First-principles data

When unstrained TiC (Fm-3m) is measured, the volume is 10.13 Å³/atom (diffraction). rock-salt TiC [Fm3̄m, #225] (+2% isotropic strain within the (111) plane) was studied in DFT (PBEsol), where its V/N equals 10.2 Å3/atom.
tetragonal Ge₂Si [I4/mmm, #139] was studied in DFT (PBE), where its formation enthalpy equals 0.40 eV per atom.
Within DFT (PBE), tetragonal ZrHfO₄ [P4̄m2, #115] (-1% isotropic strain within the (001) plane) is found to have a strain perpendicular to the (001) plane of 0.442 %.
KScPb2O6 [Amm2] was studied in DFT (PBEsol), where its formation enthalpy equals -1.51 eV per atom.
hexagonal GeSb₂Te₄ [R3̄m, #166] was studied in DFT-LDA, where its V/N equals 29.8 Å3/atom.
trigonal Ga₃AlIn₂N₆ [P31m, #157] (ε_[11̄00] = +3%, uniaxial) was studied in r2SCAN meta-GGA, where its m_e* equals 0.15 m0.
monoclinic ZrSn₂S₆ [C2/m, #12] was studied in DFT (PBEsol), where its harmonic mean of the directional hole effective masses equals 1.086 m0.
Within r2SCAN meta-GGA, layered perovskite Li₂SrTa₂O₇ [I4/mmm, #139] (+2.4% isotropic strain within the (001) plane) is found to have a lowest q = 0 optical phonon frequency ν_opt (minus sign if imaginary) of -82.37 cm^-1.
Within HSEsol, rhombohedral MgLa₂TiO₆ [R3̄, #148] is found to have a computed energy gap of 4.93 eV.
Ti2PdNiSi4 [Pm] was studied in rSCAN (remark: doubtful: it includes the strain energy of another functional's geometry), where its formation enthalpy equals -0.42 eV per atom.
Experiment gives Sb (Pm-3m) a volume of 31.55 Å³/atom (diffraction). Within DFT (PBE), Sb [Pm-3m] is found to have a V/N of 30.3 Å3/atom.
tetragonal Ba₂CuTeSe₆ [I4/m, #87] was studied in DFT (PBEsol), where its incompressibility equals 45 GPa.
Within MACE-MPA-0 (machine-learned potential), tetragonal SrTi₂GeO₆ [P4/mmm, #123] is found to have an elastic modulus C44 of 78.10 GPa.
orthorhombic Pb₄S₂SeTe [Pmm2, #25] was studied in rev-vdW-DF2 (remark: without LO-TO splitting), where its maximum zone-center phonon frequency (no LO-TO splitting) equals 231 cm^-1.
La4Y2O9 [R3] (-0.5% biaxial strain in the (0001) plane) was studied in DFT (PBE), where its m_e* equals 1.18 m0.
Within DFT (PBE), monoclinic GeSi₂N₄ [Pm, #6] (ε_[001] = -1%, uniaxial) is found to have a lattice parameter a of 7.818 Å, a b of 2.999 Å, a c-axis lattice parameter of 7.764 Å, a mass density of 3.866 g/cm^3, a mean nearest-neighbour distance of 1.761 Å and a minimum first-shell distance around Si of 1.734 Å.
cubic ScPdSn [F4̄3m, #216] was studied in DFT (PBEsol), where its computed energy gap equals 0.00 eV.
Within PET-OMat-S (machine-learned potential), monoclinic Hf₂TiNiSi₈ [Pm, #6] (+1.5% isotropic strain within the (001) plane) is found to have a ΔE vs. the undeformed cell of 3.439 meV/atom and a mean in-plane normal stress in the tension-positive convention of 2.209 GPa.
In experiments on TaC (Fm-3m), the volume is 11.04 Å³/atom (diffraction). Within SCAN, WC-type TaC is found to have a V/N of 11.4 Å3/atom.
Within DFT (PBEsol), cubic NbZn₃ [Pm3̄m, #221] (same cell size and shape as MnZn₃) is found to have a lowest q = 0 optical phonon frequency ν_opt (minus sign if imaginary) of 175.1 cm^-1.
rhombohedral BiSb [R3m, #160] (+1.5% isotropic strain within the (112̄0) plane) was studied in DFT (PBEsol), where its V/N equals 32.9 Å3/atom.
rhombohedral NaLiTaNbO₆ [R3, #146] was studied in DFT (PBEsol), where its formation enthalpy equals -2.67 eV per atom.
Within DFT (PBE), tetragonal CuVO₂S [P4/mmm, #123] is found to have a mass density of 4.492 g/cm^3, a mean nearest-neighbour distance of 2.099 Å, a lattice parameter a of 3.604 Å, a c-axis lattice parameter of 5.083 Å and an average Cu-site bond length (4 nearest neighbors) of 2.548 Å.
Within DFT (PBE), cubic AlCu [Pm3̄m, #221] is found to have a density of states within about 0.2 eV of the Fermi energy of 0.344 states/eV per atom and a mean carrier speed at the Fermi energy of 8.825 10⁵ m/s.
monoclinic Ga₂Al₂P₃As [Pm, #6] (+2.4% isotropic strain within the (100) plane) was studied in GFN1-xTB (tight binding), where its ΔE vs. the undeformed cell equals 10.84 meV/atom and its mean in-plane normal stress in the tension-positive convention equals 3.191 GPa.
Within DFT (PBE), rhombohedral Al₂AsSb [R3m, #160] ((0001)-plane biaxial strain: +1.6%, cell clamped out of plane) (remark: doubtful: the gap is so narrow that the bands may be inverted) is found to have a harmonic mean of the directional hole effective masses of 0.151 m0.
rhombohedral CdZnPBr [R3m, #160] was studied in rev-vdW-DF2, where its V/N equals 22.5 Å3/atom.
Within DFT (PBE), monoclinic Ga₃PAsSb [Cm, #8] is found to have a V/N of 24.8 Å3/atom.
WTi [P21/m] (on the lattice of WMo) was studied in r2SCAN meta-GGA, where its computed energy gap equals 0.00 eV.
tetragonal Sr₂HfRuO₆ [P4/mmm, #123] was studied in SevenNet-l3i5 (machine-learned potential), where its incompressibility equals 173 GPa.
trigonal Zn₂SeTe [P3m1, #156] was studied in DFT (PBEsol), where its mass density equals 5.566 g/cm^3, its mean nearest-neighbour distance equals 2.492 Å, its lattice parameter a equals 4.136 Å, its c-axis lattice parameter equals 6.795 Å and its average Zn-site bond length (4 nearest neighbors) equals 2.540 Å.
Within DFT-LDA, trigonal Ba₃SrTa₂O₉ [P3̄m1, #164] (remark: doubtful: it includes the strain energy of another functional's geometry) is found to have a formation enthalpy of -3.34 eV per atom.